DFT results

CsSc4SbS4 (P-6m2, no. 187) was studied in r²SCAN, where its cell volume per atom equals 22 Å3/atom.
Within r²SCAN, sodium oxide (Fm-3m, no. 225) is found to have a cell volume per atom of 14 Å3/atom. Measurements on it find a volume of 14.25 Å³/atom (diffraction).
Within r²SCAN+rVV10, Cu2InSbS4 (Cm, no. 8) is found to have a cell volume per atom of 21 Å3/atom.
SrGaAsTe (Cmc2_1, no. 36) was studied in r²SCAN, where its cell volume per atom equals 30 Å3/atom.
Within r²SCAN, KCr3Te3 (P63/m) is found to have a cell volume per atom of 27 Å3/atom.
Within HSEsol, NaInSn3Ge2 (P2_12_12, no. 18) is found to have a cell volume per atom of 29 Å3/atom.
Li2CuAlSi2 (P-4m2, no. 115) was studied in r²SCAN, where its cell volume per atom equals 16 Å3/atom.
Within r²SCAN, Na2HgSiO4 (I-4, no. 82) is found to have a cell volume per atom of 14 Å3/atom.
Within r²SCAN, TiTc2Se (P4/nmm) is found to have a cell volume per atom of 17 Å3/atom.
AlTi2O4N (Cmcm) was studied in r²SCAN, where its cell volume per atom equals 11 Å3/atom.
Within r²SCAN, CaAl2Ge2 (Pnma, no. 62) is found to have a cell volume per atom of 22 Å3/atom. Experimentally, CaAl2Ge2 (P-3m1) has a volume of 21.68 Å³/atom (293 K, diffraction).
KBiP2S6 (R3) was studied in r²SCAN, where its cell volume per atom equals 28 Å3/atom. Experimentally, KBiP2S6 (P21) has a volume of 24.25 Å³/atom (293 K, diffraction).
Within r²SCAN, In2GaAlSe4 (P3m1, no. 156) is found to have a cell volume per atom of 28 Å3/atom.
Within r²SCAN, Ir4Ga3Al (P4/mmm, no. 123) is found to have a cell volume per atom of 14 Å3/atom.
CuZn2As2O6 (Pbam, no. 55) was studied in r²SCAN+U, where its cell volume per atom equals 16 Å3/atom.
Zn2Ni3O8 (P63mc) was studied in r²SCAN+U+rVV10, where its cell volume per atom equals 10 Å3/atom.
Within r²SCAN, ReRuOs (Ama2, no. 40) is found to have a cell volume per atom of 14 Å3/atom.
Within r²SCAN+rVV10, wurtzite indium antimonide is found to have a cell volume per atom of 35 Å3/atom. Measurements on InSb (F-43m) find a volume of 33.85 Å³/atom (diffraction).
LiGaGeO4 (P4_122, no. 91) was studied in r²SCAN, where its cell volume per atom equals 10 Å3/atom. When LiGaGeO4 (R-3) is measured, the volume is 12.41 Å³/atom (diffraction).
Within r²SCAN, Ti2TaFe2NiAs3 (I-4m2, no. 119) is found to have a cell volume per atom of 15 Å3/atom.
Pt7S8 (Pmmm) was studied in r²SCAN+rVV10, where its cell volume per atom equals 19 Å3/atom.
Within r²SCAN, half-Heusler TiNiGe is found to have a cell volume per atom of 15 Å3/atom.
Ta4Nb2C5 (C2/m) was studied in r²SCAN, where its cell volume per atom equals 12 Å3/atom.
Ba3Nb2O7 (I4/mmm, no. 139) was studied in r²SCAN, where its cell volume per atom equals 15 Å3/atom.
zinc (Im-3m, no. 229) was studied in r²SCAN, where its cell volume per atom equals 14 Å3/atom. In experiments on Zn (P63/mmc), the volume is 15.21 Å³/atom (diffraction).
Within r²SCAN, ScB4 (P4/mbm, no. 127) is found to have a cell volume per atom of 9 Å3/atom.
TlAl3Te5 (P2_1, no. 4) was studied in r²SCAN, where its cell volume per atom equals 35 Å3/atom.
CuTeSe (P3m1) was studied in vdW-DF3-opt2, where its cell volume per atom equals 21 Å3/atom.
Within r²SCAN+rVV10, NOF (P212121) is found to have a cell volume per atom of 13 Å3/atom.
Within r²SCAN, Pd2AgCd (I4/mmm, no. 139) is found to have a cell volume per atom of 16 Å3/atom.
Within GGA-PBEsol, Li4Rh (I4/m, no. 87) is found to have a cell volume per atom of 15 Å3/atom.
Ti2MnNi3Sb3 (C2, no. 5) was studied in r²SCAN, where its cell volume per atom equals 17 Å3/atom.